DFT results

At the DFT (PBE) level, ZnO (space group R3̄m) (at the lattice parameters of NiO) shows a Poisson's ratio (Hill average) of 0.347, a longitudinal speed of sound in a polycrystal of 7.163 km/s, a transverse speed of sound in a polycrystal of 3.465 km/s and an elastic Debye temperature of 553.2 K. When unstrained ZnO (P63mc) is measured, the Poisson's ratio is 0.345 (isotropic average of measured elastic constants), the longitudinal speed of sound is 6.37 km/s (303 K) and the Debye temperature is 414 K (calorimetric, T→0 limit from published cryogenic heat capacities). When unstrained ZnO (zincite, P63mc) is measured, the transverse speed of sound is 2.95 km/s.
According to DFT (PBEsol), CdZnGa4O8 (space group F-43m) has a Poisson's ratio (Hill average) of 0.339, a longitudinal speed of sound in a polycrystal of 6.466 km/s, a transverse speed of sound in a polycrystal of 3.195 km/s and an elastic Debye temperature of 480.4 K.
According to DFT (PBE), rock-salt PbTe (space group Fm-3m) has a Poisson's ratio (Hill average) of 0.242, a longitudinal speed of sound in a polycrystal of 3.003 km/s, a transverse speed of sound in a polycrystal of 1.752 km/s and an elastic Debye temperature of 176.2 K. In experiments on PbTe (Fm-3m), the Poisson's ratio is 0.26, the longitudinal speed of sound is 2910 m/s (rock-salt, ultrasonic), the transverse speed of sound is 1610 m/s (rock-salt, ultrasonic) and the Debye temperature is 176.9 K (from elastic constants, ultrasonic pulse echo).
At the DFT (PBEsol) level, CoTiCu₂ (space group Pmmm) shows a Poisson's ratio (Hill average) of 0.360, a longitudinal speed of sound in a polycrystal of 5.567 km/s, a transverse speed of sound in a polycrystal of 2.604 km/s and an elastic Debye temperature of 383.1 K.
At the DFT (PBEsol) level, CsCl-type CsBr (space group Pm-3m) shows a Poisson's ratio (Hill average) of 0.250, a longitudinal speed of sound in a polycrystal of 2.488 km/s, a transverse speed of sound in a polycrystal of 1.436 km/s and an elastic Debye temperature of 140.8 K. Experiment gives CsBr (Pm-3m) a Poisson's ratio of 0.257 (polycrystal, 300 K, Hill average computed from single-crystal elastic constants), a longitudinal speed of sound of 2.464 km/s (CsCl structure, polycrystal, derived from elastic constants and density, VRH average), a transverse speed of sound of 1.413 km/s (CsCl type, single crystal, 286 K, Hill average of single-crystal constants, ultrasonic pulse) and a Debye temperature of 151 K (CsCl type, 298 K).
According to DFT (PBE), zinc-blende CdS has a Poisson's ratio (Hill average) of 0.353, a longitudinal speed of sound in a polycrystal of 4.088 km/s, a transverse speed of sound in a polycrystal of 1.947 km/s and an elastic Debye temperature of 219.7 K. Measurements on CdS (P63mc) find a Poisson's ratio of 0.364 (isotropic average of measured elastic constants), a longitudinal speed of sound of 4.5 km/s (single crystal, 300 K, piezoelectrically active mode) and a transverse speed of sound of 1.76 km/s. Measurements on CdS (wurtzite, P63mc) find a Debye temperature of 219.32 K (from elastic constants).
At the DFT (PBE) level, AuCu3-type MgPd₃ shows a Poisson's ratio (Hill average) of 0.358, a longitudinal speed of sound in a polycrystal of 4.494 km/s, a transverse speed of sound in a polycrystal of 2.113 km/s and an elastic Debye temperature of 281.8 K.
According to PBE+D3, rock-salt LiCl has a Poisson's ratio (Hill average) of 0.209, a longitudinal speed of sound in a polycrystal of 5.621 km/s, a transverse speed of sound in a polycrystal of 3.410 km/s and an elastic Debye temperature of 440.5 K. As measured, it has a Poisson's ratio of 0.248 (rock salt, 295 K, Hill average of measured single-crystal constants, ultrasonic pulse), a longitudinal speed of sound of 5.256 km/s (rock salt, 295 K, Hill average of measured single-crystal constants, ultrasonic pulse), a transverse speed of sound of 3.046 km/s (rock salt, 295 K, Hill average of single-crystal constants, ultrasonic pulse) and a Debye temperature of 422 K (calorimetric, limit T to 0 K).